DFT results

- PbZn$_{11}$Ti$_{24}$O$_{60}$ (Imm2): r²SCAN mean atomic volume 13.4 Å^3/atom
- LaGa$_{2}$ (P6/mmm): PBEsol mean atomic volume 23.1 Å^3/atom; vs lab value: volume 23.71 Å³/atom (diffraction)
- CdInON (Pca2$_{1}$): r²SCAN mean atomic volume 15.9 Å^3/atom
- SrCu$_{5}$P$_{3}$ (Cmcm): r²SCAN mean atomic volume 15.1 Å^3/atom
- Sc3InS6 (R3): r²SCAN mean atomic volume 21.5 Å^3/atom
- SrCu$_{2}$Al$_{9}$ (I4$_{1}$/amd): r²SCAN mean atomic volume 17.1 Å^3/atom
- Na3Ca3AlP4 (P63mc): r²SCAN mean atomic volume 23.2 Å^3/atom; vs lab value: volume 23.24 Å³/atom (200 K, diffraction)
- Sr$_{2}$MnZn$_{2}$As$_{2}$O$_{2}$ (I4/mmm): r²SCAN mean atomic volume 17.7 Å^3/atom
- La$_{15}$ScGa$_{16}$O$_{48}$ (R32): HSE06 mean atomic volume 11.7 Å^3/atom
- LiCaSnN (I4mm): r²SCAN+rVV10 mean atomic volume 17.2 Å^3/atom
- Ti2ReB2 (P4/mbm): r²SCAN mean atomic volume 11.1 Å^3/atom; vs lab value: volume 11.09 Å³/atom (diffraction)
- VFeAs2 (Pmc21): r²SCAN mean atomic volume 15.5 Å^3/atom
- Ti$_{2}$GeSi$_{3}$ (C222$_{1}$): PBEsol mean atomic volume 14.2 Å^3/atom
- ZrCoZn (Cmcm): r²SCAN mean atomic volume 15.2 Å^3/atom
- Cd$_{4}$BeTe$_{5}$ (I$\bar{4}$): vdW-DF3-opt2 mean atomic volume 31.9 Å^3/atom
- monoclinic SrBiO$_{3}$: r²SCAN mean atomic volume 15.5 Å^3/atom; vs lab value: volume 15.38 Å³/atom (diffraction)
- BaSi$_{2}$O$_{5}$ (Cmce): HSE06 mean atomic volume 11.2 Å^3/atom; vs lab value: BaSi2O5 (Pnma): volume 15.05 Å³/atom (diffraction)
- Zr$_{2}$TcTl (Fm$\bar{3}$m): r²SCAN mean atomic volume 20.1 Å^3/atom
- Hf$_{3}$TiN$_{2}$ (Pm): r²SCAN mean atomic volume 14.6 Å^3/atom
- Ba3Nb16O23 (Cmmm): r²SCAN mean atomic volume 13.0 Å^3/atom
- CuPO$_{3}$ (R$\bar{3}$): r²SCAN mean atomic volume 15.4 Å^3/atom
- In$_{2}$BiAs (I$\bar{4}$2d): r²SCAN mean atomic volume 33.1 Å^3/atom
- In3CrO6 (R-3): r²SCAN+U mean atomic volume 12.2 Å^3/atom
- Pb23Sn8NbTe32 (Cm): r²SCAN+rVV10 mean atomic volume 33.4 Å^3/atom
- Sc$_{3}$Se$_{2}$S (Immm): PBEsol mean atomic volume 18.8 Å^3/atom
- ThZrBi (I4/mmm): r²SCAN+rVV10 mean atomic volume 28.1 Å^3/atom
- MgMnSiO$_{4}$ olivine: r²SCAN+U mean atomic volume 11.1 Å^3/atom
- TmPt$_{7}$ (Fm$\bar{3}$m): r²SCAN mean atomic volume 16.0 Å^3/atom
- Cs4InBi3 (P21/c), no spin: r²SCAN+rVV10 mean atomic volume 44.5 Å^3/atom
- In$_{15}$RhSe$_{16}$S$_{8}$ (P1): r²SCAN+rVV10 mean atomic volume 31.8 Å^3/atom
- Y$_{5}$Ge$_{6}$ (Cmmm): r²SCAN mean atomic volume 22.3 Å^3/atom
- scheelite-type ScVO$_{4}$ (I4$_{1}$/a): PBE0 mean atomic volume 10.4 Å^3/atom; vs lab value: ScVO4 (I41/amd): volume 11.72 Å³/atom (diffraction)